DFT results

| Formula | Symmetry | System | Functional | Result | lab value |
|---|---|---|---|---|---|
| ordered Na0.8Li0.2I | #166 | - | HSE06 | unit cell dimension a 4.511 Å; lattice constant c 55.64 Å; density 3.726 g/cm3; mean nearest-neighbor separation 3.182 Å; shortest center-to-vertex distance in the Na coordination polyhedron 3.223 Å; longest Na bond length in the first coordination shell 3.237 Å | - |
| V5MgO12 | #5 | uniaxial strain ∥ [100]: -2% | HSE06 | unit cell dimension a 9.797 Å; lattice constant b 9.109 Å; lattice constant c 5.784 Å; density 3.228 g/cm3; mean nearest-neighbor separation 1.712 Å; shortest center-to-vertex distance in the Mg coordination polyhedron 2.042 Å | - |
| V5Ga4 | I4/mmm | +1.5% biaxial strain in the (001) plane | r2SCAN | unit cell dimension a 8.716 Å; lattice constant c 3.354 Å; density 6.955 g/cm3; mean nearest-neighbor separation 2.580 Å; shortest center-to-vertex distance in the V coordination polyhedron 2.552 Å; longest V bond length in the first coordination shell 2.997 Å | - |
| niobium dioxide (NbO2) | #42 | - | r2SCAN+D3(BJ) | unit cell dimension a 2.935 Å; lattice constant b 9.871 Å; lattice constant c 5.162 Å; density 5.547 g/cm3; mean nearest-neighbor separation 2.011 Å | NbO2 (I41/a): density = 5.9 g/cm³ (X-ray) |
| cubic Mn7LaO12 | - | under 8 GPa pressure | r2SCAN | unit cell dimension a 7.373 Å; density 5.928 g/cm3; mean nearest-neighbor separation 1.967 Å; shortest center-to-vertex distance in the La coordination polyhedron 2.625 Å; longest La bond length in the first coordination shell 2.625 Å; volumetric change -3.516 % | - |
| Mo6Ta5Nb | #71 | under 3 GPa pressure | r2SCAN | unit cell dimension a 4.529 Å; lattice constant b 6.403 Å; lattice constant c 13.60 Å; density 13.25 g/cm3; mean nearest-neighbor separation 2.771 Å; shortest center-to-vertex distance in the Nb coordination polyhedron 2.771 Å | - |
| In2ZnAg | #166 | ε_biax = +2.4% in the (0001) plane | r2SCAN | unit cell dimension a 3.366 Å; lattice constant c 25.89 Å; density 7.900 g/cm3; mean nearest-neighbor separation 2.894 Å; shortest center-to-vertex distance in the Ag coordination polyhedron 2.923 Å; longest Ag bond length in the first coordination shell 3.366 Å | - |
| ordered Ge0.5Si0.5C | #156 | - | r2SCAN | unit cell dimension a 3.154 Å; lattice constant c 21.35 Å; density 4.503 g/cm3; mean nearest-neighbor separation 1.864 Å | - |
| D019 Ir3Mo | - | uniaxial strain ∥ [1-100]: +3% | r2SCAN | unit cell dimension a 5.628 Å; lattice constant c 4.362 Å; density 19.01 g/cm3; mean nearest-neighbor separation 2.705 Å; shortest center-to-vertex distance in the Ir coordination polyhedron 2.705 Å; longest Ir bond length in the first coordination shell 2.818 Å | unstrained Ir3Mo (P63/mmc): a = 5.487, c = 4.385 Å (polycrystal, X-ray powder diffraction) |
| C26H28N4O2 | #14 | - | rVV10 | unit cell dimension a 6.084 Å; lattice constant c 11.44 Å; density 1.338 g/cm3; mean nearest-neighbor separation 1.145 Å; lattice parameter β (conventional cell) 111.9 °; shortest center-to-vertex distance in the O coordination polyhedron 1.250 Å | a = 6.186 Å (single crystal, 243 K, single-crystal X-ray diffraction, on the paper's own axes) |
| C14H4S12 | #2 | ε_biax = -1% in the (001) plane | r2SCAN+D3(BJ) | unit cell dimension a 6.098 Å; lattice constant b 6.318 Å; lattice constant c 12.34 Å; density 2.062 g/cm3; mean nearest-neighbor separation 1.437 Å; shortest center-to-vertex distance in the H coordination polyhedron 1.083 Å | - |
| ordered Sn0.0625Ge0.875Si0.0625 | #156 | - | r2SCAN | unit cell dimension a 4.034 Å; lattice constant c 26.53 Å; density 5.168 g/cm3; mean nearest-neighbor separation 2.458 Å | - |